DFT results

According to rev-vdW-DF2, fluorite-type lead(II) fluoride has a P-wave velocity of 3.63 km s⁻¹, a transverse sound velocity vt of 1.72 km s⁻¹ and a T_Debye of 221 K. Experimentally, PbF2 (Fm-3m) has a longitudinal speed of sound of 3.431 km/s (fluorite, 300 K, Hill average of single-crystal elastic constants, ultrasonic pulse), a transverse speed of sound of 1.7 km/s (fluorite, 298 K, Hill average of single-crystal elastic constants, resonance) and a Debye temperature of 218 K (β).
According to LAK, β-pyrochlore CsOs2O6 has a P-wave velocity of 5.79 km s⁻¹, a transverse sound velocity vt of 3.36 km s⁻¹ and a T_Debye of 451 K. When it is measured, the Debye temperature is 232 K (β-pyrochlore).
At the r2SCAN+D4 level, gallium(III) phosphide shows a P-wave velocity of 6.35 km s⁻¹, a transverse sound velocity vt of 3.74 km s⁻¹ and a T_Debye of 452 K. In experiments on it, the longitudinal speed of sound is 6.32 km/s (298 K), the transverse speed of sound is 3.75 km/s and the Debye temperature is 446 K (300 K).
According to AM05, rock-salt silver(I) chloride has a P-wave velocity of 3.22 km s⁻¹, a transverse sound velocity vt of 1.12 km s⁻¹ and a T_Debye of 138 K. As measured, AgCl (Fm-3m) has a longitudinal speed of sound of 3.114 km/s (rock salt, 295 K, Hill average of single-crystal elastic constants, ultrasonic pulse), a transverse speed of sound of 1.194 km/s (rock salt, 293 K, Hill average of single-crystal constants, ultrasonic pulse) and a Debye temperature of 183 K (298 K, calorimetric, fitted to room-temperature data).
According to LDA, rock-salt potassium fluoride has a P-wave velocity of 5.06 km s⁻¹, a transverse sound velocity vt of 2.75 km s⁻¹ and a T_Debye of 344 K. In the lab, it shows a longitudinal speed of sound of 4.64 km/s (at 298 K), a transverse speed of sound of 2.587 km/s (298 K) and a Debye temperature of 336 K (calorimetric, low-temperature limit).
According to BLYP, BaFe2Se3 in Pnma has a P-wave velocity of 2.74 km s⁻¹, a transverse sound velocity vt of 1.41 km s⁻¹ and a T_Debye of 148 K. When it is measured, the Debye temperature is 183 K (polycrystal, calorimetric, T^3 term of a T^3 + T^5 fit to low-temperature heat capacity).
At the LAK level, chalcopyrite copper indium telluride shows a P-wave velocity of 3.58 km s⁻¹, a transverse sound velocity vt of 1.95 km s⁻¹ and a T_Debye of 201 K. Experimentally, it has a longitudinal speed of sound of 3.52 km/s (at room temperature, by ultrasonic pulse-echo, on a polycrystal), a transverse speed of sound of 1.853 km/s (polycrystal, 295 K, ultrasonic pulse-echo) and a Debye temperature of 195 K (calorimetric, specific heat).
According to vdW-DF3-opt2, BaSn5 in No. 191 has a P-wave velocity of 3.02 km s⁻¹, a transverse sound velocity vt of 1.58 km s⁻¹ and a T_Debye of 166 K. In experiments on BaSn5 (P6/mmm), the Debye temperature is 182 K (roughly, from the low-temperature heat capacity, on a single crystal).